Simulation summary

Compound	Space group	Case	Method	Remark	Result	lab value
WSb2Se5	P63/mmc	-	r2SCAN+rVV10	-	enthalpy of formation -0.19 eV/atom	-
TiCo₂Be	Fm3̄m	-	GGA-PBEsol	-	volume 10.5 A^3/atom	-
CoHfSnO6	P-1	-	r2SCAN+U+rVV10	-	volume 11.5 A^3/atom	-
CaAuAs	P6₃/mmc	-	r²SCAN	-	incompressibility 69 GPa	-
Ba₄Sb₂S	I4̄2d	-	a fit to the RPA's screening (on r2SCAN's bands)	-	inverse screening length 1.15 Å⁻¹	-
BaMo₃O₁₀	P2₁/c	-	G0W0 from r2SCAN	-	computed difference between the direct and fundamental G0W0 band gaps without excitonic effects 0.03 eV	-
MoB	I4₁/amd	-	r²SCAN	-	enthalpy of formation -0.53 eV/atom	formation enthalpy = -104 kJ/mol (at 298 K)
Mo2CoNiPt3	P21/m	-	r²SCAN	-	volume 14.0 A^3/atom	-
Pd₂VSe₂	P3̄m1	-	a learned potential, on a structure that the potential relaxed and DFT didn't	-	mean atomic volume of the structure optimised with a machine-learned potential and not with DFT 17.27 A^3/atom; E_f (MLIP energy and geometry, not DFT-relaxed) -0.260 eV/atom; MLIP energy above competing phases (MLIP-relaxed structure, no DFT relaxation) 294 meV per atom	-
HfVO₃	R3c	-	r2SCAN+U	-	magnetic moment per atom 0.00 μB/atom	-
Mg₂SnPBr₃	P3̄m1	-	r2SCAN+rVV10	-	volume 26.1 A^3/atom	-
fluorite-type PtAl2	Fm-3m	(110) surface	r²SCAN	-	E_surf 1.50 J m-2	-
ZrCo₅	F4̄3m	-	GGA-PBEsol	-	largest local moment 1.70 Bohr magnetons; magnetic polarization J 1.05 T; spin polarization ratio at the Fermi energy (absolute value) 68 %; energy of the lowest non-ferromagnetic order relative to the ferromagnetic state 79 meV per magnetic atom	-
Sc₃Ge	P6₃/mmc	-	r²SCAN	-	volume 20.5 A^3/atom	-
ScZr₃N₅	C2/m	-	r2SCAN+rVV10	-	magnetic moment per atom 0.00 μB/atom	-
NiCoMoS₄	I4̄2d	-	r2SCAN+rVV10	-	mass per unit volume 5.25 g/cm3; energy relative to competing phases 39 meV per atom; cohesive energy of the solid 4.71 eV/atom; density of states at the Fermi level 0.37 per eV per atom	-
MoMn₃Al₂C₂	P3m1	-	r²SCAN	-	shear modulus G 107 GPa; Young modulus 263 GPa	-
GdTiO3	Pnma	-	r2SCAN+DMFT on the frontier bands at 600 K	-	instantaneous local moment √⟨m_z²⟩ from DMFT for the frontier bands 1 Bohr magnetons	-
Fe6AlTi4O16(AsO4)	C2	-	r2SCAN+U	-	mass per unit volume 3.94 g/cm3; energy relative to competing phases 107 meV per atom	-
MnGeO₂(BO₃)	P2₁/c	-	r2SCAN+U	-	computed band-gap energy 1.76 eV	-
Ca₂BN₂H	Pnma	-	r²SCAN	-	enthalpy of formation -1.21 eV/atom	-
Tm₂GeTe₄	Fd3̄m	-	r2SCAN+rVV10	4f moments left out	magnetic moment per atom 0.00 μB/atom	-
AlCr₇O₁₂	R3̄	-	r2SCAN+U	-	largest local moment 2.44 Bohr magnetons; magnetic polarization J 0.00 T; energy of the lowest non-ferromagnetic order relative to the ferromagnetic state -51 meV per magnetic atom	-
LiLa₃HfTiO₉	P1	-	r²SCAN	-	magnetic moment per atom 0.00 μB/atom	-
Rh₃IrW₂O₁₂	Cmm2	-	r2SCANh	-	volume 10.7 A^3/atom	-
BaWF₈	P2₁/c	-	r²SCAN	-	mass per unit volume 5.25 g/cm3; energy relative to competing phases -20 meV per atom; cohesive energy of the solid 5.00 eV/atom	-
In₂SnTe	R3m	-	r2SCAN+rVV10	-	mass per unit volume 5.48 g/cm3; energy relative to competing phases 62 meV per atom; cohesive energy of the solid 2.97 eV/atom; density of states at the Fermi level 0.12 per eV per atom	-
GdOs₃B₂	P6/mmm	-	r²SCAN	-	volume 13.4 A^3/atom	-
AgNi₃Fe₂O₄(BO₃)₂	Pbam	-	r2SCAN+U	-	mass per unit volume 5.40 g/cm3; energy relative to competing phases 36 meV per atom	-
SrCoO₂	Fdd2	-	r2SCAN+U	-	volume 14.0 A^3/atom	-
Cu₇PtO₆	C2/m	-	r2SCAN+U	-	shear modulus G 21 GPa; Young modulus 61 GPa	-
BaCaCrF7	P2/c	-	HSE	-	largest local moment 2.38 Bohr magnetons; magnetic polarization J 0.24 T; energy of the lowest non-ferromagnetic order relative to the ferromagnetic state 0.0 meV per magnetic atom	-